{"compound": "calcium uranate", "space_group": "I41/amd, No. 141", "system": "no spin", "method": "r²SCAN", "formation energy per atom [eV atom⁻¹]": -3.39, "observed": "CaUO4 (R-3m): formation enthalpy -2002 kJ/mol"}